DFT results

With GGA-PBE, we obtain for ordered LiTa<sub>0.5</sub>Nb<sub>0.5</sub>O<sub>3</sub> (space group #146) (+1.2% biaxial strain parallel to (0001)) a calculated lowest direct band-gap energy E<sub>dir</sub> of 3.573 eV.
In experiments on unstrained SiC (3C, F-43m), the smallest direct gap is 6.0 eV (298 K). With GW (G0W0@PBEsol), we obtain for 2H-silicon carbide (space group #186) (under uniaxial strain of -1.5% in the [11-20] direction) a calculated lowest direct band-gap energy E<sub>dir</sub> of 5.032 eV.
Experiment gives unstrained GaP (F-43m) a smallest direct gap of 2.78 eV (298 K, at zone centre). Calculations on gallium(III) phosphide (-1% biaxial strain parallel to (001)) with GW (G0W0@PBE) yield a calculated lowest direct band-gap energy E<sub>dir</sub> of 2.398 eV.
In experiments on TiO2 (anatase, I41/amd), the smallest direct gap is 3.5 eV. With GGA-PBE, we obtain for TiO2 (space group Fd-3m) a calculated lowest direct band-gap energy E<sub>dir</sub> of 3.304 eV.
With GGA-PBE, we obtain for CdZn<sub>5</sub>STe<sub>5</sub> (space group #156) a calculated lowest direct band-gap energy E<sub>dir</sub> of 0.480 eV.
Experiment gives unstrained LiCl (rock salt, Fm-3m) a band gap of 9.4 eV (mostly low-temperature values). With HSE06@PBE, we obtain for rock-salt lithium chloride (space group #225) ((110) biaxial strain, ε<sub>∥</sub> = +2.4%, ε<sub>⊥</sub> = 0) a calculated lowest direct band-gap energy E<sub>dir</sub> of 7.513 eV.
In experiments on BaTiO3 (tetragonal, P4mm), the smallest direct gap is 3.05 eV (single crystal, 298 K, from k^2 extrapolation, optical absorption edge). With GW (G0W0@LDA), we obtain for barium titanium oxide (space group #38) a calculated lowest direct band-gap energy E<sub>dir</sub> of 4.175 eV.
With LDA, we obtain for Y<sub>3</sub>InN<sub>4</sub> (space group #166) a calculated lowest direct band-gap energy E<sub>dir</sub> of 1.329 eV.
Calculations on InGaTe2 (space group P-6m2) with RPBE+D3 yield a calculated lowest direct band-gap energy E<sub>dir</sub> of 0.320 eV.
Experimentally, CuInS1.5Se0.5 (alloy, I-42d) has a band gap of 1.33 eV (film, 295 K, optical transmission). With HSE, we obtain for ordered CuInS<sub>1.5</sub>Se<sub>0.5</sub> (space group #5) a calculated lowest direct band-gap energy E<sub>dir</sub> of 0.723 eV.
With HSE06@PBE, we obtain for Mg<sub>3</sub>Sn<sub>3</sub>S<sub>5</sub>Se (space group #156) a calculated lowest direct band-gap energy E<sub>dir</sub> of 0.805 eV.
Experiment gives unstrained In2Ge2O7 (C2/m) a band gap of 4.43 eV. Calculations on thortveitite-type In2Ge2O7 (space group C2/m) (-2.4% uniaxial strain along [001]) with HSEsol yield a calculated lowest direct band-gap energy E<sub>dir</sub> of 3.719 eV.